Calculations on BaBrClH in No. 6 (biaxially strained by -0.5% in the (001) plane) with MACE-MPA-0 (machine-learned potential) yield a volume per atom of 28.0 Å^3/atom.
Calculations on La2AuAg3 in Pmm2 with r2SCAN yield a volume per atom of 24.6 Å^3/atom.
With PBEsol, we obtain for B₄Ta₂Ti in No. 71 a volume per atom of 10.0 Å^3/atom.
Calculations on Ag₂CuPt₃ in No. 164 (uniaxial [112̄0] strain of -1%) with HSE06 yield a volume per atom of 15.2 Å^3/atom.
Calculations on LuScAu2O6 in P2/m (+1.5% biaxial strain in the (100) plane) with mBEEF yield a volume per atom of 13.8 Å^3/atom.
Calculations on AlN₃Sc₂ in No. 139 with SCAN yield a volume per atom of 10.5 Å^3/atom.
With PBEsol, we obtain for PbSi₃ in No. 156 a volume per atom of 24.2 Å^3/atom.
With r2SCAN+rVV10, we obtain for D019 Co₃W in No. 194 (biaxially strained by -3% in the (0001) plane) a volume per atom of 10.8 Å^3/atom. In the lab, unstrained Co3W (P63/mmc) shows a volume of 11.69 Å³/atom (diffraction).